GGA-PBEsol predicts that Be4Zn4S7Se (P3m1) has a formation energy of -0.9 eV/atom.
GGA-PBEsol gives calcite CaCO3 (R-3c) (+1.5% biaxial strain in the (10-10) plane) a volume of 12 Å³/atom. Measurements on unstrained CaCO3 (R-3c) find a volume of 12.25 Å³/atom (diffraction).
r²SCAN-L gives Cs3KTe2 (P-4m2) a hole mass (harmonic mean over directions) of 2.135 m_e.
SevenNet-l3i5 (machine-learned potential) gives MgCu2GeSe3Te (Cm) a shear modulus (Hill average) of 17.41 GPa, a Young's modulus (Hill average) of 47.25 GPa, a Poisson's ratio (Hill average) of 0.357, a longitudinal speed of sound in a polycrystal of 3.981 km/s, a transverse speed of sound in a polycrystal of 1.877 km/s and an elastic Debye temperature of 215.9 K.
SCAN gives MgCdO2 (Pmmn) a formation energy of -2.1 eV/atom.
r²SCAN predicts that Cd2Pb2STe3 (P3m1) has a hole mass (harmonic mean over directions) of 0.605 m_e.
optB88-vdW predicts that TiMoSi2C4 (P3m1) (P = 16 GPa) has a volume of 11 Å³/atom.
HSE predicts that Cd2SeTe (I-42d) (at 1 GPa) has a volume of 31 Å³/atom.
mBEEF gives KTlPb2Cl6 (R3) (+1% biaxial strain parallel to (10-10)) a calculated band gap of 3.6 eV.
HSE predicts that YPtAu2 (P4/mmm) has a lowest optical phonon at the zone centre (negative if imaginary) of 59.42 cm⁻¹.
rVV10 gives Y4O4I3Br (Cm) a mean electron effective mass of 1.27 m_e.
DFT-LDA gives ScCu2Sn3 (P6/mmm) a density of states within about 0.2 eV of the Fermi level of 0.663 states/eV per atom, an elastic constant C11 of 80.12 GPa, an elastic constant C12 of 91.16 GPa, an elastic constant C13 of 57.56 GPa, an elastic constant C33 of 163.8 GPa and an elastic constant C44 of -13.67 GPa.